Computed values

NbTaHf2N4 (P2/m), at 8 gigapascals
functional: PBE
atomic volume: 11 A^3/atom

CoVO2F4 (P31)
functional: PBE+U
atomic volume: 13 A^3/atom

AlLiI4 (P-4m2)
functional: PBE+D3(BJ)
atomic volume: 33 A^3/atom

BiNiSe3 (C2/m), at 4.5 GPa
functional: LDA
atomic volume: 21 A^3/atom

HfTe2 (P-3m1)
functional: r²SCAN+rVV10
atomic volume: 31 A^3/atom

β-Y2Si2O7 (C2/m), uniaxial [001] strain of -0.8%
functional: PBE
atomic volume: 13 A^3/atom
lab value: unstrained Y2Si2O7 (C2/m): volume = 12.92 Å³/atom (280 K, diffraction)

ZnMn (Pm-3m)
functional: r2SCAN
remark: doubtful
atomic volume: 14 A^3/atom
lab value: volume = 14.47 Å³/atom (diffraction)

Zn2Mg3O5 (R-3m), uniaxial [0001] strain of +1.5%
functional: PBE
atomic volume: 10 A^3/atom

GaLiSe2 (Ima2)
functional: PBEsol
atomic volume: 23 A^3/atom
lab value: GaLiSe2 (Pna21): volume = 22.98 Å³/atom (diffraction)

Mn2As (P4/nmm)
functional: PET-OMat-S (machine-learned potential)
atomic volume: 14 A^3/atom
lab value: volume = 14.86 Å³/atom (diffraction)

SrMgBr4 (R-3m)
functional: PBE
atomic volume: 31 A^3/atom

altaite (PbTe)
functional: LDA
atomic volume: 32 A^3/atom
lab value: volume = 33.36 Å³/atom (120 K, diffraction)

Ag2AlBZrO6 (R3m)
functional: SCAN
atomic volume: 13 A^3/atom

ZnTe (F-43m)
functional: PET-MAD-S 1.6 (machine-learned potential)
atomic volume: 29 A^3/atom
lab value: volume = 28.22 Å³/atom (diffraction)

NbO2 (C2/m), under biaxial strain of +2.4% in the (100) plane
functional: r2SCAN
atomic volume: 14 A^3/atom
lab value: unstrained NbO2 (I41/a): volume = 11.69 Å³/atom (diffraction)

Co3PtGe2Si2 (Amm2)
functional: PBE
atomic volume: 13 A^3/atom

In2PSb (P-4m2)
functional: LDA
atomic volume: 29 A^3/atom

Li4GeO4 (P-1), under biaxial strain of -2% in the (001) plane
functional: rigid-ion Morse (force field)
atomic volume: 10 A^3/atom
lab value: unstrained Li4GeO4 (Cmcm): volume = 9.60 Å³/atom (diffraction)

AlYS3 (Pm-3m), at 2.5 gigapascals
functional: PBEsol
atomic volume: 19 A^3/atom

Mo2WTaSi8 (Pmmm), under biaxial strain of +1.5% in the (100) plane
functional: PET-OMat-S (machine-learned potential)
atomic volume: 14 A^3/atom

AlIn2P2As (P3m1)
functional: SevenNet-0 (machine-learned potential)
atomic volume: 25 A^3/atom

AlGaN2 (P3m1)
functional: PET-MAD-S 1.6 (machine-learned potential)
atomic volume: 11 A^3/atom

Pd6Ge2Si (P-62m), P-62m-ordered, unlike-pair fraction 50%
functional: PBE
atomic volume: 15 A^3/atom

SnSe2O6 (Pa-3)
functional: PBE
atomic volume: 16 A^3/atom